DFT results

[r2SCAN meta-GGA] GaI3O9 (space group P63), on the lattice of AlI3O9 (remark: without LO-TO splitting): maximum zone-center phonon frequency (no LO-TO splitting) = 831 cm-1
[PET-OMat-S (machine-learned potential)] ZrGeSi₄N₈ (space group No. 82) (remark: without LO-TO splitting): maximum zone-center phonon frequency (no LO-TO splitting) = 911 cm-1
[r2SCAN meta-GGA] BaCaHf₂O₆ (space group No. 38) (remark: without LO-TO splitting): maximum zone-center phonon frequency (no LO-TO splitting) = 796 cm-1
[optB88-vdW] cuprite (Cu₂O), biaxial ε∥ = +2.4%, (111) plane (remark: without LO-TO splitting): maximum zone-center phonon frequency (no LO-TO splitting) = 622 cm-1; vs experimental value: unstrained Cu2O (cuprite, Pn-3m): highest zone-centre phonon = 605 cm⁻¹ (single crystal, infrared reflectance with Kramers-Kronig transformation)
[PET-OMat-S (machine-learned potential)] InGaPAs (space group P3m1), -3% uniaxial strain along [0001] (remark: without LO-TO splitting): maximum zone-center phonon frequency (no LO-TO splitting) = 339 cm-1
[SevenNet-0+D3(BJ) (machine-learned potential)] anatase (TiO₂) (remark: without LO-TO splitting): maximum zone-center phonon frequency (no LO-TO splitting) = 563 cm-1; vs experimental value: highest zone-centre phonon = 639 cm⁻¹ (anatase, powder, Raman)
[SevenNet-0 (machine-learned potential)] LaSi2TaO8 (space group I-4m2) (remark: without LO-TO splitting): maximum zone-center phonon frequency (no LO-TO splitting) = 1016 cm-1
[GGA-PBEsol] Si₂CO₆ (space group No. 21) (remark: without LO-TO splitting): maximum zone-center phonon frequency (no LO-TO splitting) = 1263 cm-1
[GGA-PBE] Sc₆AlN₇ (space group No. 12) (remark: without LO-TO splitting): maximum zone-center phonon frequency (no LO-TO splitting) = 631 cm-1
[Stillinger-Weber (force field)] wurtzite CdTe (space group No. 186), biaxial ε∥ = -1%, (0001) plane (remark: without LO-TO splitting): maximum zone-center phonon frequency (no LO-TO splitting) = 207 cm-1; vs experimental value: unstrained CdTe (F-43m): highest zone-centre phonon = 141 cm⁻¹ (Raman scattering)
[SevenNet-l3i5 (machine-learned potential)] CeN (space group No. 225) (remark: without LO-TO splitting): maximum zone-center phonon frequency (no LO-TO splitting) = 189 cm-1
[DFT-LDA] antiperovskite Ca3SnO (space group Pm-3m) (remark: without LO-TO splitting): maximum zone-center phonon frequency (no LO-TO splitting) = 326 cm-1
[PET-OMat-S (machine-learned potential)] Zn₂CdHgTe₄ (space group No. 8) (remark: without LO-TO splitting): maximum zone-center phonon frequency (no LO-TO splitting) = 166 cm-1
[PET-MAD-S 1.6 (machine-learned potential)] ScIn₂BN₄ (space group No. 156) (remark: without LO-TO splitting): maximum zone-center phonon frequency (no LO-TO splitting) = 1177 cm-1
[SevenNet-l3i5 (machine-learned potential)] HfGeO₄ (space group No. 115) (remark: without LO-TO splitting): maximum zone-center phonon frequency (no LO-TO splitting) = 727 cm-1
[PET-MAD-S 1.6 (machine-learned potential)] Ge₅Si (space group No. 156) (remark: without LO-TO splitting): maximum zone-center phonon frequency (no LO-TO splitting) = 389 cm-1
[MACE-MPA-0 (machine-learned potential)] Cu2RhPt (space group P3m1) (remark: without LO-TO splitting): maximum zone-center phonon frequency (no LO-TO splitting) = 233 cm-1
[PET-MAD-S 1.6+D3(BJ) (machine-learned potential)] BaCaTi2O6 (space group P4/mmm), +1% biaxial strain in the (001) plane (remark: without LO-TO splitting): maximum zone-center phonon frequency (no LO-TO splitting) = 787 cm-1
[PBE+D3(BJ)] In₄SbP₃ (space group No. 215) (remark: without LO-TO splitting): maximum zone-center phonon frequency (no LO-TO splitting) = 297 cm-1
[MACE-MPA-0 (machine-learned potential)] PbSrHfSnO6 (space group Pmmm), at 6 GPa (remark: without LO-TO splitting): maximum zone-center phonon frequency (no LO-TO splitting) = 815 cm-1
[DFT-LDA] CuSnO₂ (space group No. 99) (remark: doubtful: it relaxed to a cell whose proportions differ from the given one's by over 8%; without LO-TO splitting): maximum zone-center phonon frequency (no LO-TO splitting) = 547 cm-1
[GGA-PBEsol] HfZrO₄ (space group No. 115), biaxial ε∥ = -1%, (001) plane (remark: without LO-TO splitting): maximum zone-center phonon frequency (no LO-TO splitting) = 677 cm-1
[GGA-PBEsol] YAl₃Ga₂N₆ (space group No. 156), biaxial ε∥ = -1.2%, (0001) plane (remark: without LO-TO splitting): maximum zone-center phonon frequency (no LO-TO splitting) = 756 cm-1
[PET-OMAD-S (machine-learned potential)] AlB2-type NbB₂ (space group No. 191) (remark: without LO-TO splitting): maximum zone-center phonon frequency (no LO-TO splitting) = 764 cm-1